Calculations on cubic lead hafnate with PET-MAD-S 1.6 (machine-learned potential) yield a Hill-averaged shear modulus G_H of 87.60 GPa, a polycrystalline Young's modulus (Hill) of 225.7 GPa, a second-order elastic constant C11 of 337.7 GPa, a second-order elastic constant C12 of 97.24 GPa and a second-order elastic constant C44 of 70.71 GPa.
With MACE-MPA-0 (machine-learned potential), we obtain for FeIr₆Co (P4/mmm) (remark: not the ground state) a Hill-averaged shear modulus G_H of 193.7 GPa, a polycrystalline Young's modulus (Hill) of 484.9 GPa, a second-order elastic constant C11 of 521.9 GPa, a second-order elastic constant C12 of 223.9 GPa, a second-order elastic constant C13 of 227.9 GPa and a second-order elastic constant C33 of 530.1 GPa.
With DFT (PBE), we obtain for InBAsSb (R3m) (remark: doubtful) a Hill-averaged shear modulus G_H of 36.04 GPa, a polycrystalline Young's modulus (Hill) of 90.46 GPa, a second-order elastic constant C11 of 104.9 GPa, a second-order elastic constant C12 of 38.26 GPa, a second-order elastic constant C13 of 30.12 GPa and a second-order elastic constant C33 of 151.9 GPa.
With MACE-MPA-0 (machine-learned potential), we obtain for Sc7AlN8 (C2/m) a Hill-averaged shear modulus G_H of 154.0 GPa and a polycrystalline Young's modulus (Hill) of 369.7 GPa.
With MACE-MPA-0 (machine-learned potential), we obtain for Al₆C₃O₂ (R-3m) a Hill-averaged shear modulus G_H of 55.29 GPa, a polycrystalline Young's modulus (Hill) of 148.9 GPa, a second-order elastic constant C11 of 236.2 GPa, a second-order elastic constant C12 of 127.5 GPa, a second-order elastic constant C13 of 115.6 GPa and a second-order elastic constant C33 of 261.8 GPa.
With DFT (PBE), we obtain for In3P2As (Imm2) a Hill-averaged shear modulus G_H of 29.00 GPa, a polycrystalline Young's modulus (Hill) of 73.99 GPa, a VRH Poisson's ratio of 0.276, an empirical-model Hv of 4.379 GPa, a polycrystalline longitudinal sound velocity of 4.393 km/s and a transverse elastic wave velocity in the polycrystal of 2.445 km/s.
Calculations on CsCl-type PdAl with PET-OMat-S (machine-learned potential) yield a Hill-averaged shear modulus G_H of 50.62 GPa, a polycrystalline Young's modulus (Hill) of 136.4 GPa, a second-order elastic constant C11 of 183.6 GPa, a second-order elastic constant C12 of 130.9 GPa, a second-order elastic constant C44 of 78.29 GPa and a VRH Poisson's ratio of 0.347.
With MACE-MPA-0 (machine-learned potential), we obtain for Sc₄VN₅ (R-3m) a Hill-averaged shear modulus G_H of 150.7 GPa, a polycrystalline Young's modulus (Hill) of 365.9 GPa, a second-order elastic constant C11 of 420.0 GPa, a second-order elastic constant C12 of 113.6 GPa, a second-order elastic constant C13 of 103.6 GPa and a second-order elastic constant C33 of 435.8 GPa.
With CHGNet 0.3.0 (machine-learned potential), we obtain for rock salt germanium selenide a Hill-averaged shear modulus G_H of 14.69 GPa, a polycrystalline Young's modulus (Hill) of 39.61 GPa, a second-order elastic constant C11 of 118.7 GPa, a second-order elastic constant C12 of 5.97 GPa, a second-order elastic constant C44 of 3.10 GPa and a VRH Poisson's ratio of 0.348.
Calculations on Ru₂NiSi₆ (Immm) with SevenNet-l3i5 (machine-learned potential) yield a Hill-averaged shear modulus G_H of 37.38 GPa and a polycrystalline Young's modulus (Hill) of 104.5 GPa.
Calculations on ScSi₂NbO₈ (I-4m2) with MACE-MPA-0+D3(BJ) (machine-learned potential) yield a Hill-averaged shear modulus G_H of 90.87 GPa, a polycrystalline Young's modulus (Hill) of 238.3 GPa, a second-order elastic constant C11 of 367.7 GPa, a second-order elastic constant C12 of 78.82 GPa, a second-order elastic constant C13 of 143.7 GPa and a second-order elastic constant C33 of 452.5 GPa.
With PET-OMAD-S (machine-learned potential), we obtain for Hg₄BeSeTe₄ (R3m) a Hill-averaged shear modulus G_H of 13.23 GPa, a polycrystalline Young's modulus (Hill) of 36.10 GPa, a second-order elastic constant C11 of 62.05 GPa, a second-order elastic constant C12 of 33.16 GPa, a second-order elastic constant C13 of 32.66 GPa and a second-order elastic constant C33 of 82.63 GPa.
Calculations on indium monoselenide (I4/mcm) with DFT (PBEsol) yield a Hill-averaged shear modulus G_H of 14.72 GPa, a polycrystalline Young's modulus (Hill) of 37.81 GPa, a second-order elastic constant C11 of 46.95 GPa, a second-order elastic constant C12 of 14.05 GPa, a second-order elastic constant C13 of 18.30 GPa and a second-order elastic constant C33 of 75.68 GPa.
Calculations on Hg₂ZnSe₃ (C2) with SevenNet-0+D3(BJ) (machine-learned potential) yield a Hill-averaged shear modulus G_H of 11.41 GPa, a polycrystalline Young's modulus (Hill) of 30.59 GPa, a VRH Poisson's ratio of 0.341, a polycrystalline longitudinal sound velocity of 2.446 km/s, a transverse elastic wave velocity in the polycrystal of 1.201 km/s and an elastic Debye temperature θ_D of 138.0 K.
Experimentally, NbN (Fm-3m) has a shear modulus of 165 GPa (Voigt average of elastic constants measured by neutron scattering), a Young's modulus of 400 GPa (sound velocity) and a Poisson's ratio of 0.26 (sound velocity). Experimentally, NbN (hexagonal epsilon-NbN, P63/mmc) has a longitudinal speed of sound of 8.77 km/s (ceramic, 300 K, ultrasonic interferometry) and a transverse speed of sound of 4.91 km/s (ceramic, 300 K, ultrasonic interferometry). Calculations on niobium nitride (Fm-3m) with MACE-MPA-0 (machine-learned potential) yield a Hill-averaged shear modulus G_H of 63.74 GPa, a polycrystalline Young's modulus (Hill) of 179.8 GPa, a ΔE (vs. I41md phase) of 62.87 meV/atom, a VRH Poisson's ratio of 0.410, a polycrystalline longitudinal sound velocity of 7.220 km/s and a transverse elastic wave velocity in the polycrystal of 2.813 km/s.
With EAM (force field), we obtain for Fe₅Co₂Pd₂Pt (Amm2) (remark: doubtful: it relaxed to a cell whose proportions differ from the given one's by over 8%) a Hill-averaged shear modulus G_H of 60.10 GPa, a polycrystalline Young's modulus (Hill) of 163.2 GPa, a VRH Poisson's ratio of 0.358, a polycrystalline longitudinal sound velocity of 4.973 km/s, a transverse elastic wave velocity in the polycrystal of 2.339 km/s and an elastic Debye temperature θ_D of 340.8 K.